Simulation summary

When Li3NbS4 in P-43m is calculated with PET-MAD-S 1.6+D3(BJ) (machine-learned potential), the cell volume per atom is 26.7 Å^3/atom.
We ran PBEsol on Ta2NbC3 in P-3m1, trigonal and found that its cell volume per atom is 11.0 Å^3/atom.
Experimentally, MnC2O6 (C2/c) has a volume of 14.68 Å³/atom (diffraction). We ran PBE+D3(BJ) on MnC2O6 in P21/c, monoclinic and found that its cell volume per atom is 14.0 Å^3/atom.
In experiments on SnTe (Fm-3m), the volume is 31.11 Å³/atom (diffraction). We ran PBEsol on cubic tin(II) telluride and found that its cell volume per atom is 31.0 Å^3/atom.
We ran PBEsol on Sn2GeSiO8 in Cmm2 and found that its cell volume per atom is 10.3 Å^3/atom.
We ran revTPSS on Si3Ge5 in P-43m, cubic and found that its cell volume per atom is 21.9 Å^3/atom.
We ran PET-OMat-S (machine-learned potential) on GaAl3N4 in P-43m, cubic and found that its cell volume per atom is 10.9 Å^3/atom.
When MgCu2ZnO4 in Pmmm, orthorhombic is calculated with PBEsol, the cell volume per atom is 9.3 Å^3/atom.
We ran PBE on SnHf2SiO8 in Pmmm and found that its cell volume per atom is 11.6 Å^3/atom.
When wolframite-type scandium niobate in P2/c, monoclinic is calculated with RPBE, the cell volume per atom is 12.2 Å^3/atom.
We ran PBE on Fe3Co2Ni in Cmmm, orthorhombic and found that its cell volume per atom is 11.5 Å^3/atom.
When YSc2Al3N6 in P2/m is calculated with PBE, the cell volume per atom is 11.1 Å^3/atom.